Calculated properties

compound	space group	system	functional	remark	result	experimental value
AuFeP	P-62m	-	DFT (LDA)	-	total magnetic moment per atom 0.8 μB/atom	-
1T-HfSe2	-	-	LDA (VWN)	-	direction-averaged hole mass mh (harmonic mean) 0.229 m0	-
YLuO3	R32	-	DFT-PBEsol	-	elastic stiffness constant C33 190.3 GPa; elastic stiffness constant C44 69.99 GPa; Hill-averaged Poisson ratio 0.307; polycrystalline longitudinal sound velocity 5.729 km/s; transverse elastic wave velocity in the polycrystal 3.022 km/s; ΘD (elastic) 418.6 K	-
Ge3N2O3	Cmc21	-	PBE+D3	-	direction-averaged hole mass mh (harmonic mean) 0.968 m0	-
InGa2P3	I-4m2	on the lattice of InGa2As3	PET-OMat-S (machine-learned potential)	-	B0 35 GPa	-
WMo3S7Se	P3m1	-	GFN1-xTB (tight binding)	doubtful: it relaxed to a cell whose proportions differ from the given one's by over 8%	mean atomic volume 18 Å^3/atom	-
VNb2GeSi5	I4mm	at 3 GPa	WC	-	computed band-gap energy 0.0 eV	-
ordered VS0.5Se1.5	P3m1	ε_biax = +2% in the (0001) plane	PBE+D3(BJ)	-	electronic density of states near the Fermi level (within about 0.2 eV) 0.376 states/eV per atom; spin polarization around the Fermi energy -45.67 %; largest on-site spin moment 0.853 μB; energy difference ΔE with respect to the unstrained lattice 7.791 meV atom⁻¹; average of the two in-plane principal stresses (tension taken as positive) 3.510 GPa	-
FeNiAl12	Amm2	-	DFT-PBE	-	mean atomic volume 15 Å^3/atom	-
Co3NiSi4	R3	at 1.5 GPa	DFT-PBEsol	-	mean atomic volume 11 Å^3/atom	-
GeSi5	I-4m2	at 4 GPa	PET-OMAD-S (machine-learned potential)	-	mean atomic volume 20 Å^3/atom	-
Al2NAs	P3m1	-	PBE+D3(BJ)	doubtful: it relaxed to a cell whose proportions differ from the given one's by over 8%	ΔEf -0.4 eV per atom	-
CdMnO2	R-3m	-	revPBE	not the ground state	computed band-gap energy 0.0 eV	-
ordered MoSe1.5Te0.5	Pmm2	ε_biax = -1.5% in the (010) plane	PBE+D3(BJ)	-	computed band-gap energy 0.5 eV	MoSe1.5Te0.5 (alloy, P63/mmc): optical gap = 1.42 eV (1 layer, photoluminescence peak)
MoCo2Al	Fm-3m	ε_[001] = +3%, uniaxial	DFT-r2SCAN	-	total magnetic moment per atom 0.7 μB/atom	-
Ag6InSn	P4/mmm	-	LAK	-	mean atomic volume 21 Å^3/atom	-
R8 Ge	-	-	DFT-PBEsol	-	electronic density of states near the Fermi level (within about 0.2 eV) 0.130 states/eV per atom; ΔE relative to the 2H diamond structure 93.90 meV atom⁻¹	-
LaPd2Ge2	I4/mmm	-	DFT-PBEsol	-	mean atomic volume 19 Å^3/atom	-
SiS2	P21/c	ε_biax = +0.5% in the (100) plane	PBE+D3(BJ)	-	energy difference ΔE with respect to the unstrained lattice 0.223 meV atom⁻¹; average of the two in-plane principal stresses (tension taken as positive) 0.316 GPa	-
ordered AuCl0.75Br0.25	P4/mmm	-	DFT-PBE	doubtful	electronic density of states near the Fermi level (within about 0.2 eV) 0.216 states/eV per atom	-
HfTaCN	R3m	lattice fixed to that of HfZrCN	SCAN	-	computed band-gap energy 0.0 eV	-
Y6NiI10	P-1	+1.5% uniaxial strain along [001]	DFT-PBEsol	-	mean atomic volume 36 Å^3/atom	unstrained Y6NiI10 (P-1): volume = 36.06 Å³/atom (293 K, diffraction)
Pb5Zr3Ti2O15	Cm	+2% [100] uniaxial strain, lateral dimensions fixed	PET-OMAD-S (machine-learned potential)	-	energy difference ΔE with respect to the unstrained lattice 3.086 meV atom⁻¹; σ (uniaxial, tension positive) 3.439 GPa	-
Rb2PtF6	P-3m1	[11-20]–[1-100] shear strain: +2.25%	DFT-PBE	-	average nearest-neighbor distance 2.206 Å; minimum first-shell distance around Rb 3.034 Å; longest Rb–neighbour distance in the first coordination sphere 3.137 Å	-